DFT results

Crystal & Space group & System & Method & Remark & Result & measured \\
\hline
ordered Mg₀.₄Cd₀.₄Zn₀.₂S & Cm & - & GGA-PBEsol & - & mean clamped-ion dielectric constant 5.276; polarization-averaged long-wavelength refractive index 2.297 & - \\
C₃NbTa₂W & R3m & - & GGA-PBEsol & - & ρ(300 K) 36.4 μΩ·cm & - \\
ZrRu2Si & Fm-3m & -1% uniaxial strain along [001] & GGA-PBEsol & - & V/N 14.4 Å^3/atom & - \\
AgCl₄Cs₅ & I4/mmm & uniaxial [001] strain of -1.6% & GGA-PBEsol & - & calculated smallest direct gap 1.365 eV & - \\
α-HgS & - & sheared by +0.75% between the [0001] and [1-100] axes & SevenNet-l3i5+D3(BJ) (machine-learned potential) & - & E_strain 0.083 meV/atom; σ_shear 0.149 GPa & - \\
CsI₃Tl₂ & P-3m1 & - & DFT-LDA & - & elastic stiffness c13 21.70 GPa; elastic stiffness c33 26.69 GPa; elastic stiffness c44 18.84 GPa; Poisson's ratio (Hill) 0.346; longitudinal sound velocity v_l (polycrystalline) 2.352 km/s; transverse elastic wave velocity in the polycrystal 1.141 km/s & - \\
Au₃Zn & P4/mmm & - & HSE12 & - & bulk modulus B 135 GPa & - \\
IrLiTe₂ & P6₃/mmc & - & vdW-DF3-opt2 & without LO-TO splitting & highest-frequency Γ mode without LO–TO splitting 240 cm-1 & - \\
BN & Fmm2 & sheared by +3% between the [100] and [010] axes & DFT-LDA & - & E_strain 0.316 meV/atom; σ_shear 0.386 GPa & - \\
BeSTe₂Zn₂ & P6₃mc & +1.5% (11-20) biaxial strain & r²SCAN & - & E_strain 4.089 meV/atom; mean biaxial stress (tension positive) 1.829 GPa & - \\
Cu2ZnSnS4 & I-4 & - & HSE & - & V/N 20.2 Å^3/atom & volume 20.02 Å³/atom (293 K, diffraction) \\
InO₃Y & R3c & - & GGA-PBEsol & - & bulk modulus B 150 GPa & - \\
ordered CuZn₀.₅Cd₀.₅VO₄ & C2/m & +3% (001) biaxial strain & GGA-PBEsol & - & calculated smallest direct gap 1.410 eV & - \\
Al₂BiSbTi₈ & P-1 & - & GGA-PBEsol & - & V/N 17.2 Å^3/atom & - \\
ordered Hg₀.₂Cd₀.₈S₀.₂Te₀.₈ & R3m & - & DFT-LDA & doubtful: it includes the strain energy of another functional's geometry & ΔE_f -0.33 eV/atom & - \\
BGaNSb & P3m1 & - & GGA-PBEsol & - & ρ(300 K) 41.8 μΩ·cm & - \\
Co₂SnZn & Fm-3m & +2.4% (110) biaxial strain, out-of-plane dimension fixed & PBEsol+DMFT & - & calculated band gap E_g 0.00 eV & - \\
AlB₂Mn₂ MAB phase & Cmmm & +3% (001) biaxial strain & MACE-MPA-0 (machine-learned potential) & - & E_strain 20.21 meV/atom; mean biaxial stress (tension positive) 11.37 GPa & - \\
ordered Sc₀.₅Al₀.₅N & P4/mmm & - & GGA-PBEsol & without LO-TO splitting & highest-frequency Γ mode without LO–TO splitting 630 cm-1 & - \\
Mo₂TiV & F-43m & - & MACE-MPA-0 (machine-learned potential) & - & bulk modulus B 192 GPa & - \\
Br₂La & R3m & - & optB88-vdW & - & V/N 33.6 Å^3/atom & Br2La (P63/mmc): volume 33.71 Å³/atom (diffraction) \\
SrHfV2O8 & C2/m & -1.5% uniaxial strain along [001] & PET-OMat-S (machine-learned potential) & - & E_strain 0.866 meV/atom; uniaxial tensile stress (negative in compression) -1.137 GPa & - \\
PdSnTe2 & R-3m & - & SG4 & - & ΔE_f -0.31 eV/atom & - \\
BiNbO4 & C2/c & - & LC-ωPBE & - & Debye temperature from elastic constants 354.3 K & - \\
LaLuV2O8 & I-4m2 & +0.5% biaxial strain in the (001) plane & PET-MAD-S 1.6 (machine-learned potential) & - & V/N 14.0 Å^3/atom & - \\
As₂H₃Li₃ & Pm & - & RPA@r²SCAN & - & ΔE_f -0.31 eV/atom & - \\
Mg₂S₂TeZn & Cmc2₁ & - & MS-B86bl & - & ΔE_f -1.04 eV/atom & - \\
ordered Ga₀.₅Al₀.₅Te₀.₅S₀.₅ & P3m1 & - & r²SCAN+D3(BJ) & - & V/N 26.0 Å^3/atom & - \\
MnRuTaTi & Cmm2 & - & DFT-LDA & - & density of states within about 0.4 eV of the Fermi energy 0.358 states/eV per atom & - \\
ScAu2NiB & P4/mmm & - & SevenNet-0 (machine-learned potential) & - & ΔE_f -0.24 eV/atom & - \\
O₂S & P2₁ & - & DD-r²SCANH & - & calculated smallest direct gap 7.974 eV & - \\
Ba₃O₇Sn₂ & Cmmm & -1% (001) biaxial strain & r²SCAN & without LO-TO splitting & highest-frequency Γ mode without LO–TO splitting 675 cm-1 & - \\